First-principles data

Measurements on Li3Sb (Fm-3m) find a volume of 17.64 Å³/atom (diffraction). With PET-OMat-S (machine-learned potential), we obtain for Li3Sb [P4/mmm] a volume of 18 Å³ per atom.

In the lab, unstrained FeNi3 (Pm-3m) shows a volume of 11.14 Å³/atom (diffraction). With CHGNet 0.3.0 (machine-learned potential), we obtain for awaruite (FeNi3) ((001)-plane biaxial strain: +1%) a volume of 11 Å³ per atom.

With PET-OMat-S (machine-learned potential), we obtain for NbSi2CGe2 [Imm2, No. 44] a volume of 18 Å³ per atom.

With PBE+D3(BJ), we obtain for MgSnO3 [R32] (at 5 GPa) a volume of 11 Å³ per atom.